DFT (r2SCAN) run on Zr4BN3 (space group Pm-3m) finished: cell volume per atom = 12.6 A^3/atom
HSEsol run on ordered Cs0.75Na0.25Pb (space group Cmcm) finished: total magnetic moment per atom = 0.00 μB per atom
DFT (r2SCAN) run on AgGa3As2Se2 (space group Fmm2) finished: enthalpy of formation = -0.43 eV per atom
r²SCAN+rVV10 run on NiSe (space group R3m) finished: cell volume per atom = 15.7 A^3/atom; vs measured: NiSe (P63/mmc): volume 15.51 Å³/atom (diffraction)